Simulation summary

Calculations on the (100) facet of Al$_{2}$BAs$_{3}$ (I-4m2, #119) (3.8 Å film) with N12-SX yield a calculated lowest direct band-gap energy E$_{dir}$ of 1.964 eV.
With mTASK, we obtain for AuAlS$_{2}$ (P4$_{2}$/m, #84) a calculated lowest direct band-gap energy E$_{dir}$ of 5.127 eV.
With mBEEF, we obtain for Ag$_{2}$HgSiSe$_{3}$Te (Cm, #8) a calculated lowest direct band-gap energy E$_{dir}$ of 0.410 eV.
Calculations on the (10-10) facet of thallous nitrite (P3$_{1}$21, #152) (11.1 Å film) with HSE06 yield a calculated lowest direct band-gap energy E$_{dir}$ of 3.255 eV.
With HISS, we obtain for the (11-20) surface of NaScS2 (R-3m) (3.7 Å film) a calculated lowest direct band-gap energy E$_{dir}$ of 4.446 eV.
Calculations on AgTl$_{3}$Te$_{2}$ (P2$_{1}$/c, #14) with sX-LDA yield a calculated lowest direct band-gap energy E$_{dir}$ of 0.856 eV.
Calculations on scandium orthoniobate (C2/c, #15) with r2SCAN yield a calculated lowest direct band-gap energy E$_{dir}$ of 3.945 eV. Measurements on ScNbO4 (P2/c) find an optical gap of 4.8 eV (from a fit with excitons, not a Tauc plot, at room temperature, by diffuse reflectance, on a powder).
Calculations on ordered Cd$_{0.5}$Zn$_{0.5}$S (Pmc2$_{1}$, #26) with HISS yield a calculated lowest direct band-gap energy E$_{dir}$ of 3.098 eV.
Calculations on ordered Hg$_{0.25}$Zn$_{0.75}$S (P3m1, #156) with HISS yield a calculated lowest direct band-gap energy E$_{dir}$ of 2.328 eV.
Calculations on cesium trifluorostannate (Pnma, #62) with PBEsol (remark: doubtful: this method may have relaxed the cell to another structure than the given one) yield a calculated lowest direct band-gap energy E$_{dir}$ of 3.588 eV.
Calculations on the (010) facet of ordered Sr$_{0.5}$Ca$_{0.5}$O$_{2}$ (C2/m, #12) (7.1 Å film) with HSE06 yield a calculated lowest direct band-gap energy E$_{dir}$ of 3.784 eV.
With PBEsol, we obtain for the (100) facet of Hg$_{3}$SSe$_{2}$ (Cmc2$_{1}$, #36) (6.4 Å film) a calculated lowest direct band-gap energy E$_{dir}$ of 1.146 eV.
Calculations on Li4CuNCl2 (Immm) with PBEsol yield a calculated lowest direct band-gap energy E$_{dir}$ of 1.099 eV.
With HISS, we obtain for the (001) facet of ordered In$_{0.5}$GaAl$_{0.5}$O$_{3}$ (C2/c, #15) (7.8 Å film) a calculated lowest direct band-gap energy E$_{dir}$ of 3.893 eV.
With HISS+SOC, we obtain for the (010) facet of Cs$_{2}$TiF$_{4}$Cl$_{2}$ (C2/m, #12) (3.4 Å film) a calculated lowest direct band-gap energy E$_{dir}$ of 5.636 eV.
With HSE06, we obtain for the (100) facet of ordered Mg$_{0.2}$Cd$_{0.8}$S (I-4m2, #119) (4.1 Å film) a calculated lowest direct band-gap energy E$_{dir}$ of 3.211 eV.